Simulation summary

Compound & Symmetry & System & Functional & Remark & Ionisation energy [eV] & lab value \\
\hline
Ga₂AlAs₂Sb & Imm2 & (010)-oriented surface, 6.2 Å thin film & LAK & - & 4.96 & - \\
rutile TiO2 & P42/mnm & (100) surface, 11.5 Å film & DFT (r2SCAN) & - & 8.02 & TiO2 (P42/mnm): ionisation energy = 8.2 eV ((110) face) \\
GeSb₂SeTe₃ & R3m & two-dimensional structure, 2-layer stack & DFT (r2SCAN) & doubtful & 5.21 & - \\
Sc₃BiS₂Se₂Te₂ & - & two-dimensional structure & hybrid DFT (HSE06) & doubtful & 6.14 & - \\
Mg₂PCl & P6̄m2 & (112̄0)-oriented surface, 4.5 Å thin film & DFT-LDA & - & 5.54 & - \\
InAlPAs & R3m & (112̄0)-oriented surface, 8.1 Å thin film & PBE+rVV10L & - & 5.32 & - \\
ilmenite-type LiNbO3 & R-3 & (10-11) surface, 8.7 Å film & DFT (PBE) & - & 7.32 & - \\
alpha-SnO & P4/nmm & sheet, 3 layers & PBE+D3(BJ) & - & 4.28 & SnO (P4/nmm): ionisation energy = 4.65 eV (film, p-type, measured in air, photoelectron spectroscopy in air) \\